First-principles data

Crystal; Space group; System; Functional; Remark; Result; expt.
tetragonal Na₂Zn(101) slab; I4/mcm; film thickness 9.0 Å; r²SCAN; doubtful; near-Fermi-level density of states (DOS, window half-width ≈ 0.2 eV) 0.548 states/eV per atom; -
trigonal ordered GaP₀.₅Sb₀.₅(112̄0) slab; P3m1; film thickness 4.1 Å; GGA-PBEsol; -; ionization potential (IP) 5.23 eV; -
MnZnS2; -; (110) film, about 7 Å thick ({100} on the underlying cubic axes), with Sn for the outermost Mn; LDA; -; "avg. NN distance rNN 2.471 Å; thickness between the outermost atoms 7.148 Å; separation between a replacement atom and the closest atom in the rest of the thin film 2.682 Å"; -
hexagonal RuIr(112̄0) slab; P6̄m2; film thickness 5.4 Å; GGA-PBEsol; -; work function φ 4.82 eV; -
CaAlSi; -; thin (112̄0)-oriented layer, slab thickness of about 10 Å, surface indexed in the ordered cell; GGA-PBEsol; -; "unit-cell edge length a 4.293 Å; b 7.257 Å; avg. NN distance rNN 2.678 Å; thickness between the outermost atoms 8.778 Å"; -
D022 VAl3; I4/mmm; (100) surface, 7.5 Å film; r²SCAN; doubtful; work function φ 4.58 eV; -
monoclinic ordered Sn₀.₅Ge₀.₅S(010) slab; Cm; film thickness 3.9 Å; HSE06@PBE; -; calculated band gap 1.78 eV; -
hexagonal zinc telluride; P6₃mc; -; HSE06@PBE; -; calculated direct band gap 2.226 eV; ZnTe (P63mc): band gap = 2.3 eV (nanostructure, micro-photoluminescence of single nanowires at room temperature)
monoclinic zirconium triselenide; P2₁/m; 2D sheet, 2-layer slab; rev-vdW-DF2; doubtful: the gap is so narrow that the bands may be crossed or inverted; calculated direct band gap 0.496 eV; -
HfZrAl; Ima2; neutral Hf-on-Zr antisite, 24-atom cell, from the pure elements; PET-OMat-S (machine-learned potential); -; defect formation enthalpy ΔHf 0.07 eV; -
monoclinic Ni₂Al₅(100) slab; C2/m; film thickness 13.3 Å; LDA; -; near-Fermi-level density of states (DOS, window half-width ≈ 0.2 eV) 0.395 states/eV per atom; -
monoclinic RuNiSi₂; P2₁; -; GGA-PBEsol; -; frequency of the lowest Γ-point optical mode (negative values denote imaginary frequencies) 145.1 cm-1; -
MgAg₂La; -; thin (110)-oriented layer, slab thickness of about 10 Å, surface indexed in the ordered cell; GGA-PBEsol; -; work function φ 2.77 eV; -
tetragonal Ba₂TiTaO₆; P4/mmm; neutral Hᵢ defect, 30-atom simulation cell; GGA-PBEsol; -; max. displacement of host atoms 0.501 Å; -
hexagonal Sr₂PtAgAs₂; P6̄m2; -; GGA-PBE; doubtful: the average over energy may be far from the value at the Fermi level itself, and can even change the other way; near-Fermi-level density of states (DOS, window half-width ≈ 0.4 eV) 0.331 states/eV per atom; -
cubic germanium monotelluride; -; neutral V_Te defect, 32-atom cell, Ge-rich growth conditions; GGA-PBEsol; -; defect formation enthalpy ΔHf 2.22 eV; -
trigonal ordered WS₀.₂₅Se₁.₇₅; P3m1; In_W defect (site 1 of 4), 1 out of 12; PBE+D3(BJ); -; "unit-cell edge length a 3.301 Å; unit cell dimension c 25.40 Å; average distance from the impurity site to the 6 nearest atoms 2.722 Å; change in cell volume per atom 2.202 %"; -
monoclinic RhNi₂Al₃; C2/m; -; MACE-MPA-0 (machine-learned potential); -; formation energy -0.79 eV atom⁻¹; -
rhombohedral Zr₂MoRh₃; R3̄m; -1.5% in-plane biaxial strain, (0001)-oriented (pseudocubic {111}); GGA-PBE; -; near-Fermi-level density of states (DOS, window half-width ≈ 0.4 eV) 0.911 states/eV per atom; -
LiTaO3; C2/m; -; GGA-PBE; doubtful: it includes the strain energy of another functional's geometry; formation energy -2.66 eV atom⁻¹; LiTaO3 (rhombohedral, R3c): formation enthalpy = -1416 kJ/mol, or -2.935 eV/atom (powder, 298 K, oxide melt solution calorimetry with thermochemical cycle)
Nb4CN2; I-4m2; (100) surface, 6.6 Å film; r²SCAN+SOC; doubtful: it includes the strain energy of another functional's geometry; surface formation energy 1.73 J/m²; -
ruthenium metal(101̄0) slab; -; film thickness 9.4 Å; GGA-PBE; -; surface formation energy 2.98 J/m²; -
orthorhombic chromium sulfur bromide; Pmmn; neutral V_Cr defect, 36-atom supercell, referenced to the pure elements; r²SCAN+rVV10; -; defect formation enthalpy ΔHf 5.03 eV; -
monoclinic AgS(010) slab; C2/c; film thickness 6.4 Å; GGA-PBEsol; -; "avg. NN distance rNN 2.461 Å; film thickness measured between the outermost atomic centers 3.755 Å; shortest interatomic distance 2.459 Å"; -